Simulation summary

ScHf4Ti (space group Amm2, No. 38), (100) biaxial strain, ε = +2.4% by r²SCAN → mean atomic volume 22.4 Å³ per atom
BaMg2SbBi (space group P3m1) by GGA-PBEsol → mean atomic volume 32.5 Å³ per atom
Tl3AsSe3 (space group R3m) by HSE → mean atomic volume 30.9 Å³ per atom; vs expt.: volume 28.50 Å³/atom (diffraction)
nickel(II) sulfide (space group Fm-3m, No. 225) by GGA-PBEsol → mean atomic volume 12.6 Å³ per atom; vs expt.: NiS (R3m): volume 13.96 Å³/atom (diffraction)